1. CuNiLa2Si4 in C2, Pb substituting for Si (Pb_Si) (site 4 of 4), 1 in 16: r2SCAN lattice parameter a 4.287 Å, unit-cell parameter b 16.89 Å, c 4.152 Å, average bond length at the dopant site (4 nearest neighbors) 2.602 Å, volumetric strain based on volume per atom 2.570 %
2. ZnSi34C35 in R3: r2SCAN lattice parameter a 8.154 Å, c 37.94 Å
3. Ag4CdGe2S7 in Cc: HSE06 lattice parameter a 17.62 Å, unit-cell parameter b 6.899 Å, c 10.62 Å, conventional unit-cell parameter β 93.61 ° [measured: a = 17.436, b = 6.833, c = 10.535 Å (on the paper's own axes)]
4. Sc4FeTe in C2/c: r2SCAN lattice parameter a 8.405 Å, unit-cell parameter b 12.32 Å, c 5.712 Å, mass density 4.534 g/cc, average nearest-neighbor distance 2.654 Å, conventional unit-cell parameter β 115.9 °
5. Ni2Pt7 in P-31m, Fe substituting for Ni (Fe_Ni), 1 in 6: r2SCAN lattice parameter a 4.765 Å, c 6.679 Å, average bond length at the dopant site (12 nearest neighbors) 2.704 Å, volumetric strain based on volume per atom 0.209 %
6. CaPtF6 in R-3, Lu substituting for Ca, 1 in 4: r2SCAN (remark: doubtful) lattice parameter a 5.242 Å, c 14.86 Å
7. InBaP in Pnma: r2SCAN lattice parameter a 7.707 Å, unit-cell parameter b 5.030 Å, c 9.413 Å, mass density 5.154 g/cc, average nearest-neighbor distance 2.807 Å, mean P–neighbor distance (2 nearest neighbors) 2.667 Å
8. HfCu2Al in P63/mmc, Si substituting for Al, 1 in 8: r2SCAN lattice parameter a 4.149 Å, c 7.977 Å, average bond length at the dopant site (6 nearest neighbors) 2.483 Å, volumetric strain based on volume per atom -0.596 %
9. Al16Ir7Ti6 in Fm-3m, Fe substituting for Ir (Fe_Ir) (site 2 of 2), 1 in 7: r2SCAN lattice parameter a 12.05 Å, average bond length at the dopant site (8 nearest neighbors) 2.532 Å, volumetric strain based on volume per atom -0.836 %
10. Zn3FeHf4 in P4/mmm: PBEsol lattice parameter a 3.202 Å, c 13.06 Å
11. Y2La3 in R-3m: r2SCAN lattice parameter a 3.698 Å, c 45.00 Å, mass density 5.558 g/cc, average nearest-neighbor distance 3.658 Å, minimum atomic pair distance r_min 3.647 Å
12. Y5Ge3O in P63/mcm, S substituting for O, 1 in 4: r2SCAN lattice parameter a 8.466 Å, c 6.395 Å, average bond length at the dopant site (6 nearest neighbors) 2.699 Å, volumetric strain based on volume per atom 2.541 %
13. Sn2KI5 in Fmmm, Pb substituting for Sn (Pb_Sn), 1 in 8: r2SCAN (remark: doubtful: the cells may differ in a second way, such as a distortion that only some of them made, so their differences needn't come from the stated change) lattice parameter a 12.92 Å, unit-cell parameter b 12.70 Å
14. CoCa2C2N2 in Ibam, Ga substituting for Co (Ga_Co), 1 in 4: r2SCAN lattice parameter a 7.265 Å, unit-cell parameter b 9.767 Å, c 5.076 Å, average bond length at the dopant site (4 nearest neighbors) 2.070 Å, volumetric strain based on volume per atom 2.909 %
15. Ta3HfC2As2 in P3m1: r2SCAN lattice parameter a 3.348 Å, c 11.96 Å
16. Th2NBiO in I-4m2, S substituting for N, 1 in 5: r2SCAN lattice parameter a 4.131 Å, c 13.10 Å, average bond length at the dopant site (4 nearest neighbors) 2.688 Å, volumetric strain based on volume per atom 2.883 %